{"compound": "BaPa4O10", "space_group": "I4/mmm", "method": "DFT-HSE06", "sizes of the largest moments within atomic spheres (Pa) [μB]": 0.65}
{"compound": "YTe", "space_group": "P63/mmc", "method": "r2SCAN+rVV10", "volume [Å³ per atom]": 29.3, "lab value": "YTe (Fm-3m): volume 28.30 Å³/atom (diffraction)"}
{"compound": "CaAgZn2", "space_group": "Cmcm", "method": "DFT-r2SCAN", "volume [Å³ per atom]": 19.7}
{"compound": "La2Rh3Ir", "space_group": "R-3m", "method": "DFT-r2SCAN", "nearest neighbours (Rh–Ir) [Å]": 2.71, "nearest neighbours (Rh–Rh) [Å]": 2.71, "nearest neighbours (La–Rh) [Å]": 3.18}
{"compound": "SrAg8Ga4", "space_group": "I4/mmm", "method": "DFT-r2SCAN", "unscreened plasma energy of free electrons [eV]": 5.39, "least unscreened plasma energy over polarisations [eV]": 4.88, "lowest plasmon [eV]": 8.65, "plasmonic quality −ε1/ε2 at 633 nm": 0.89, "sunlight absorbed by an opaque piece [%]": 26, "daylight through a 10 nm film [%]": 23}
{"compound": "Ta6PdAu", "space_group": "Pm-3", "method": "DFT-r2SCAN", "electrons per atom (filled shells, Ta 5d)": 4.0, "band centre from the Fermi level (filled shells, Ta 5d) [eV]": -2.40, "electrons per atom (filled shells, Pd 4d)": 9.0, "band centre from the Fermi level (filled shells, Pd 4d) [eV]": -4.27, "electrons per atom (filled shells, Au 5d)": 9.4, "band centre from the Fermi level (filled shells, Au 5d) [eV]": -6.15}
{"compound": "Ba2Pd3InGa4", "space_group": "P-4m2", "method": "DFT-r2SCAN", "mean Bader basin volume (Ba) [Å³]": 25.5, "mean Bader basin volume (Pd) [Å³]": 24.1, "mean Bader basin volume (In) [Å³]": 23.4, "mean Bader basin volume (Ga) [Å³]": 19.0}
{"compound": "ZrSe2", "space_group": "P-6m2", "method": "r2SCAN+rVV10", "distance to the next valence band [eV]": 0.00}